{"compound": "NiNdGe", "space_group": "P4/nmm, no. 129", "method": "r2SCAN meta-GGA", "remark": "4f moments left out", "total magnetic moment per atom [Bohr magnetons per atom]": 0.00}
{"compound": "NiO/MgO/Au(100) system with a NiO overlayer at a strain of −1.5%", "method": "PBE+U", "work function [eV]": 4.14, "ordering energy ΔE [meV]": 71.5, "film stress [N/m]": -6.38, "work per unit area to separate the interface into two free surfaces [J/m²]": 0.338}
{"compound": "BaAlSiH", "space_group": "P3m1", "method": "r2SCAN meta-GGA", "volume [Å^3/atom]": 21.2}
{"compound": "Bi2Zr2H", "space_group": "P-4m2, no. 115", "method": "r2SCAN+rVV10", "volume [Å^3/atom]": 21.3}
{"compound": "FeBaO3", "space_group": "P-3m1, no. 164", "method": "r2SCAN+U", "total magnetic moment per atom [Bohr magnetons per atom]": 0.00, "measured": "FeBaO3 (cubic perovskite, Pm-3m): saturation moment per atom 0.7 μB (powder, in a saturating field, magnetisation)"}
{"compound": "Ca3Sn4Se7", "space_group": "R-3m", "method": "r2SCAN+rVV10", "total magnetic moment per atom [Bohr magnetons per atom]": 0.00}
{"compound": "Ta2SrO6", "space_group": "P-31m, no. 162", "method": "r2SCAN meta-GGA", "density ρ [g/cm3]": 6.98, "decomposition energy (negative if stable) [meV per atom]": 35, "cohesive energy of the solid [eV/atom]": 7.09}
{"compound": "BaTlOBr", "space_group": "C2/m, no. 12", "method": "r2SCAN meta-GGA", "clamped-ion permittivity ε∞ computed with the r2SCAN functional": 3.88}
{"compound": "sample of SnS grown at 420 °C (anion share 1) with 10^20.1 Na and 10^19.8 Sb dopant atoms per cubic centimeter", "method": "HSE (33% exact exchange) defect energies in mass action", "log₁₀ of the valence-band hole concentration in cm⁻³": 19.80, "log₁₀ of the solubility C_sol in cm⁻³": 19.90, "supersaturation of the dopant [eV]": 0.126}
{"compound": "HfSnP2O8", "space_group": "C2/c, no. 15", "method": "r2SCAN meta-GGA", "density ρ [g/cm3]": 4.42, "decomposition energy (negative if stable) [meV per atom]": 21, "cohesive energy of the solid [eV/atom]": 5.89}
{"compound": "MoO3", "space_group": "R3c, no. 161", "method": "HSE06 hybrid DFT", "computed min. direct gap [eV]": 3.88, "measured": "MoO3 (orthorhombic alpha-MoO3, Pnma): smallest direct gap 3.2 eV (nanostructure, diffuse reflectance spectroscopy)"}
{"compound": "PdNiO4", "space_group": "P2/c, no. 13", "system": "(100) surface", "method": "HSE06, with the vacuum from r2SCAN+rVV10", "HSE06 ionization potential of the most stable surface [eV]": 9.15, "electron affinity χ calculated with HSE06 [eV]": 6.73}